First-principles data

When hexagonal SnZr2 (P63/mmc) (at the lattice parameters of Ti2Sn) is calculated with r2SCAN meta-GGA, the nearest-neighbor distance averaged over all atoms is 2.757 angstrom and the Zr-site bond distance averaged over the first neighbor shell is 2.989 angstrom.

We ran PET-OMAD-S (machine-learned potential) on tetragonal ordered Sn0.2Ge0.8S0.4Te0.6 (I4mm) (remark: without LO-TO splitting) and found that its maximum zone-center phonon frequency (no LO-TO splitting) is 275 cm-1.

When monoclinic BrCa4ClH6 (C2/m) (under uniaxial strain of +1.5% in the [010] direction) is calculated with r2SCAN meta-GGA, the atomic volume is 14.7 A^3/atom.

When cubic AlNiRu2 (Fm-3m) ((001) plane strained biaxially by +1%) is calculated with WC, the D(E) averaged from about 0.2 eV below to about 0.2 eV above E_F is 1.151 states/eV per atom and the mean Fermi speed is 2.711 10⁵ m/s.

When hexagonal CoNi3 (P-6m2) ((0001) plane strained biaxially by +0.5%) is calculated with r2SCAN meta-GGA, the magnetic moment is 1.03 μB per atom. When unstrained Co0.25Ni0.75 (alloy, Fm-3m) is measured, the saturation moment per atom is 0.89 μB.

We ran DFT-LDA on monoclinic CdI2O2Sn2 (C2/m) and found that its effective mass of electrons is 0.31 m_e.

When monoclinic Ag2CeK2S4 (C2/m) (under uniaxial strain of -1.5% in the [001] direction) is calculated with r2SCAN meta-GGA (remark: doubtful), the directionally averaged hole effective mass (harmonic mean) is 1.124 m_e.

When triclinic C17H10FN3O2 (P-1) (under an applied pressure of 3 GPa) is calculated with rVV10, the longest F bond length in the first coordination shell is 1.378 angstrom and the relative volume change is -12.06 %.

We ran PET-OMat-S (machine-learned potential) on tetragonal Bi2UY (P4/mmm) (remark: without LO-TO splitting) and found that its maximum zone-center phonon frequency (no LO-TO splitting) is 139 cm-1.

We ran r2SCAN meta-GGA on cubic Ag7In (Fm-3m) and found that its D(E) averaged from about 0.2 eV below to about 0.2 eV above E_F is 0.191 states/eV per atom.

We ran MACE-MPA-0 (machine-learned potential) on trigonal P3Sc2Ti (P-3m1) and found that its G_VRH is 84.02 GPa, its VRH Young's modulus is 199.3 GPa, its C11 is 207.0 GPa, its C12 is 40.34 GPa, its C13 is 64.86 GPa and its C33 is 199.2 GPa.

We ran MACE-MPA-0 (machine-learned potential) on monoclinic Be3Cd3SSe5 (Cm) (remark: without LO-TO splitting) and found that its maximum zone-center phonon frequency (no LO-TO splitting) is 519 cm-1.

We ran HSE06+D3(BJ) on trigonal ordered Ti0.25Zr0.75SSe (P3m1) (at the lattice parameters of TiW3S4Se4) and found that its D(E) averaged from about 0.4 eV below to about 0.4 eV above E_F is 0.246 states/eV per atom.

We ran PET-MAD-S 1.6 (machine-learned potential) on Ba2SeH2 (I4/mmm) (+1.6% uniaxial strain along [100], other dimensions held) and found that its E_strain is 1.500 meV atom⁻¹ and its uniaxial stress σ (positive in tension) is 1.242 GPa.

We ran HSE06 hybrid DFT on triclinic Cd2CuC10N4O8H14Cl4 (P-1) and found that its compression modulus is 14 GPa.

We ran r2SCAN meta-GGA on Ta11Mo (Cmmm) and found that its D(E) averaged from about 0.4 eV below to about 0.4 eV above E_F is 1.165 states/eV per atom.

We ran r²SCAN+D4 on BiOF (R-3m) (+3% shear strain between [1-100] and [0001]) and found that its E_strain is 1.459 meV atom⁻¹ and its tangential stress is 1.027 GPa.

When La2ScInO6 (P21/c) (at 6 GPa) is calculated with HSE06 hybrid DFT, the effective mass of electrons is 0.57 m_e.

When tetragonal CaRh2Sn7 (I4/mmm) is calculated with HSE06 hybrid DFT, the calculated energy gap is 0.00 eV.

We ran rVV10 on tetragonal lead(II) oxide ([100]–[001] shear strain: +6.75%) and found that its effective mass of electrons is 0.32 m_e.

When trigonal ordered Mg0.5Hg0.25Cd0.25Te (P3m1) is calculated with r2SCAN meta-GGA, the calculated smallest direct gap is 0.955 eV.

We ran r²SCAN+SOC on orthorhombic Bi3Pd8SbSr4 (Fmm2) ((010) plane strained biaxially by +1.5%) and found that its D(E) averaged from about 0.4 eV below to about 0.4 eV above E_F is 0.446 states/eV per atom.

We ran MACE-MPA-0 (machine-learned potential) on cubic trivanadium silicide and found that its atomic volume is 12.7 A^3/atom. Measurements on it find a volume of 13.30 Å³/atom (diffraction).

When Ni4Te3SO4 (I4mm) (spins alternating (110) planes) is calculated with r2SCAN meta-GGA (remark: doubtful: it includes the strain energy of another functional's geometry), the energy with respect to the ferromagnetically initialized state is -25.58 meV per Ni atom.